DFT results

When RbSnSb [Imm2] is calculated with HSEsol, the ΔH<sub>f</sub> is -0.30 eV atom⁻¹. When Ca<sub>5</sub>N<sub>6</sub> [C2/m] is calculated with r²SCAN, the average volume per atom is 14.9 A^3/atom. We ran the learned potential PET-MAD, at its own relaxed structure and not DFT's on Ti<sub>2</sub>W [I4/mmm] and found that its V<sub>0</sub> (MLIP-relaxed structure) is 16.68 A^3/atom, its MLIP formation energy (MLIP-relaxed structures) is 0.033 eV atom⁻¹ and its ML-potential decomposition energy (negative if stable, all structures relaxed with the same potential) is 89 meV/atom. When Tl<sub>4</sub>Te<sub>3</sub>S<sub>8</sub> [R-3m] is calculated with GGA-PBE, the magnetization M is 0.00 μB/atom. When Bi<sub>11</sub>Sb [Cm] is calculated with r²SCAN+D4, the mass per unit volume is 9.41 g/cm^3, the energy relative to competing phases is 3 meV/atom and the DOS at the Fermi level is 0.06 per eV per atom. We ran a fit to the RPA's screening (on r²SCAN's bands) on Hg<sub>2</sub>GeS<sub>4</sub> [I-4] and found that its range-separation parameter of the model dielectric function is 1.25 Å⁻¹. We ran r²SCAN+U on ZnMnV4O8 [I-4] and found that its ΔH<sub>f</sub> is -2.38 eV atom⁻¹. When CsMoO<sub>2</sub>F<sub>3</sub> [Imma] is calculated with r²SCAN, the modulus of elasticity in shear is 9 GPa and the Young's modulus (Y) is 25 GPa. When BaPtCl6 [F-43m] is calculated with r²SCAN, the magnetization M is 0.00 μB/atom. We ran HSE06 on SrHgSiS<sub>4</sub> [Ama2] and found that its calculated E<sub>g</sub> is 2.95 eV. We ran r²SCAN+rVV10 on orthorhombic KPSe₂S [Immm] and found that its mass per unit volume is 3.12 g/cm^3, its energy relative to competing phases is 22 meV/atom and its energy of cohesion is 3.25 eV atom⁻¹. When Na<sub>2</sub>ZnSn<sub>2</sub>S<sub>6</sub> [Fdd2] is calculated with r²SCAN+rVV10, the magnetization M is 0.00 μB/atom. We ran an optimally tuned hybrid (PBE-based) on Na<sub>2</sub>ZrF<sub>6</sub> [P-31m] and found that its tuned fraction of short-range exact exchange is 44.9 % and its quadratic spread of the Wannier function used to tune the functional is 0.60 Å². We ran GGA-PBE on GdMgAg [P-62m] and found that its ΔH<sub>f</sub> is -0.28 eV atom⁻¹. When ZrSe [P6<sub>3</sub>/mmc] is calculated with HSE06, the calculated E<sub>g</sub> is 0.00 eV. We ran GGA-PBE on Cs3CdBr5 [I4/mcm] and found that its ΔH<sub>f</sub> is -1.53 eV atom⁻¹. In the lab, PdBr2 (C2/c) shows a volume of 27.39 Å³/atom (diffraction). When PdBr2 [Pnnm] is calculated with r²SCAN, the average volume per atom is 29.6 A^3/atom. We ran r²SCAN on CuRh<sub>2</sub>O<sub>6</sub> [Pnnm] and found that its compression modulus is 200 GPa. When BaZn<sub>2</sub>Sb<sub>2</sub> [Pnma] is calculated with r²SCAN, the mass per unit volume is 6.09 g/cm^3, the energy relative to competing phases is -65 meV/atom and the energy of cohesion is 2.69 eV atom⁻¹. We ran r²SCAN on O3-NaCrO<sub>2</sub> [R-3m] and found that its mass per unit volume is 4.39 g/cm^3, its energy relative to competing phases is -150 meV/atom and its energy of cohesion is 4.85 eV atom⁻¹. We ran GGA-PBE on CrCoB<sub>2</sub> [Pmc2<sub>1</sub>] and found that its largest local moment is 0.54 Bohr magnetons, its saturation magnetization is 0.00 T, its magnitude of the spin polarization at the Fermi level is 0.0 % and its FM stabilisation energy against the most favourable competing order is -5.3 meV per magnetic atom. We ran r²SCAN+rVV10 on Na<sub>4</sub>SrAs<sub>2</sub> [R-3m] and found that its ΔH<sub>f</sub> is -0.73 eV atom⁻¹. When USbS [I4/mmm] is calculated with the free ion's multiplets, the effective paramagnetic moment μ<sub>eff</sub> of the isolated f-electron ion at 300 K is 3.8 Bohr magnetons. Experimentally, CdVO3 (Pnma) has a net moment of 0.2 μB/atom (roughly, at 2 K, by SQUID magnetometry, on a polycrystal). We ran GGA-PBE on CdVO<sub>3</sub> [Pnma] and found that its largest local moment is 0.68 Bohr magnetons, its saturation magnetization is 0.17 T and its FM stabilisation energy against the most favourable competing order is 1 meV per magnetic atom.